First-principles data

| formula | space group | system | functional | remark | ω_max(Γ) [cm⁻¹] | lab value |
|---|---|---|---|---|---|---|
| Al2BAs3 | P3m1 | at 3 GPa | DFT (r2SCAN) | without LO-TO splitting | 652 | - |
| MgLaGa2 | P4/mmm | - | DFT (r2SCAN) | without LO-TO splitting | 219 | - |
| MnZrO3 | R-3 | - | DFT-PBEsol | without LO-TO splitting | 610 | - |
| Mg2Zn3Se3TeS | Cm | - | DFT-PBEsol | without LO-TO splitting | 337 | - |
| Zr4CdSiC2 | P-6m2 | - | DFT-PBEsol | without LO-TO splitting | 571 | - |
| NiO2 (nickel dioxide) | R-3m | - | optPBE-vdW | without LO-TO splitting | 624 | - |
| MgHfAu2 | Fm-3m | - | DFT (r2SCAN) | without LO-TO splitting | 239 | - |
| Mo3B4 | Immm | - | DFT-PBEsol | without LO-TO splitting | 785 | - |
| CaLa2Te3 | P-3m1 | - | DFT (r2SCAN) | without LO-TO splitting | 165 | - |
| CsCl-type cobalt monosilicide | - | - | DFT (r2SCAN) | without LO-TO splitting | 291 | CoSi (P213): highest zone-centre phonon 420 cm⁻¹ (single crystal, infrared reflectivity) |
| Ga2AlBN4 | R3m | - | PET-OMAD-S (machine-learned potential) | without LO-TO splitting | 1109 | - |
| Ni2CuGa3 | P-3m1 | - | hybrid DFT (HSE06) | without LO-TO splitting | 222 | - |
| InBPSb | P2_1/m | - | PET-OMat-S (machine-learned potential) | without LO-TO splitting | 831 | - |
| CsRbLi2S2 | P4mm | - | DFT (r2SCAN) | without LO-TO splitting | 390 | - |
| CdZnS2 | Pmn2_1 | - | DFT (r2SCAN) | without LO-TO splitting | 322 | - |
| Sr2Ni2Ru2Si3Ge | C2 | - | DFT-PBEsol | without LO-TO splitting | 410 | - |